DFT-PBEsol predicts that Ag5NI2 (space group R-3m) has a mean atomic volume of 21 A^3/atom.

Experimentally, Ni (fcc, Fm-3m) has an ordered moment of 0.6 μB (for Ni, 0 K, neutron diffraction). WC+SOC predicts that hexagonal close-packed nickel has a density of electronic states g(E) within roughly 0.2 eV on either side of the Fermi level of 1.962 states/eV per atom and a largest atomic spin magnetic moment of 0.666 μB.

DFT-r2SCAN gives HfWTi2O8 (space group Cmmm) (-1% uniaxial strain along [100]) a density of electronic states g(E) within roughly 0.4 eV on either side of the Fermi level of 0.313 states/eV per atom, a spin polarization near the Fermi level of 71.52 %, a largest atomic spin magnetic moment of 0.581 μB, an E_strained − E_unstrained of 1.654 meV per atom and a uniaxial stress (tension positive) of -4.865 GPa.

Experiment gives unstrained SiO2 (low quartz (α quartz), P3121) a = 4.913, c = 5.405 Å. Experiment gives unstrained SiO2 (α-quartz, P3121) a density of 2.7 g/cm³. DFT-PBEsol predicts that α-quartz SiO2 (space group P3221) (+1% biaxial strain in the (0001) plane) has a lattice parameter along the a axis of 5.008 angstrom, a c-axis length of 5.446 angstrom, a crystal density of 2.530 g/cc, a mean nearest-neighbour distance of 1.621 angstrom, a shortest center-to-vertex distance in the Si coordination polyhedron of 1.621 angstrom and a distance from Si to its farthest first-shell neighbor of 1.624 angstrom.

DFT-PBE predicts that Pt3Cu (space group Pmmm) (remark: without LO-TO splitting) has a highest phonon wavenumber at q = 0 (without LO–TO splitting) of 191 cm-1.

PBEsol+D3(BJ) gives ordered In0.5Al0.5P (space group P3m1) a mean atomic volume of 22 A^3/atom.

DFT-r2SCAN predicts that ordered In0.375Sc0.625N (space group P3m1) has an electron band mass of 0.22 m0.

DFT-PBEsol gives Cd2ZnS3 (space group C2) a lattice parameter along the a axis of 12.68 angstrom, a lattice parameter b of 5.649 angstrom, a c-axis length of 8.012 angstrom, a crystal density of 4.719 g/cc, a mean nearest-neighbour distance of 2.391 angstrom and a β angle of the conventional unit cell of 108.7 °.

DFT-PBEsol predicts that Ag2CdHgAs2S6 (space group P1) has a mean atomic volume of 21 A^3/atom.

SevenNet-0+D3(BJ) (machine-learned potential) predicts that LaScAl2O6 (space group P21/c) has a lowest zone-center optical phonon frequency (negative if imaginary) of -59.79 cm-1.

PET-OMat-S (machine-learned potential) gives GeWO5 (space group Pmc21) a compression modulus of 190 GPa.

DFT-PBE gives ordered Y5Ge1.5Si1.5 (space group P-62m) (-1.5% uniaxial strain along [0001]) a lattice parameter along the a axis of 8.500 angstrom, a c-axis length of 6.309 angstrom, a crystal density of 5.010 g/cc, a mean nearest-neighbour distance of 2.953 angstrom, a shortest center-to-vertex distance in the Ge coordination polyhedron of 2.923 angstrom and a distance from Ge to its farthest first-shell neighbor of 3.640 angstrom.

DFT-PBEsol gives Fe2PtPd3Ni2 (space group Amm2) (on the lattice of Fe2CoPd3Ni2) a density of electronic states g(E) within roughly 0.2 eV on either side of the Fermi level of 0.836 states/eV per atom, a spin polarization near the Fermi level of -60.69 % and a largest atomic spin magnetic moment of 3.029 μB.

DFT-PBE gives HfVO4 (space group Cmmm) (-1.5% uniaxial strain along [001]) a density of electronic states g(E) within roughly 0.2 eV on either side of the Fermi level of 0.568 states/eV per atom, a spin polarization near the Fermi level of 100 %, a largest atomic spin magnetic moment of 1.030 μB, an E_strained − E_unstrained of 2.586 meV per atom and a uniaxial stress (tension positive) of -4.332 GPa.

PET-OMat-S (machine-learned potential) predicts that Co2Ag3Al (space group P2/m) has a compression modulus of 107 GPa.

Measurements on V (Im-3m) find a volume of 13.86 Å³/atom (diffraction). DFT-PBE predicts that hcp vanadium has a mean atomic volume of 14 A^3/atom.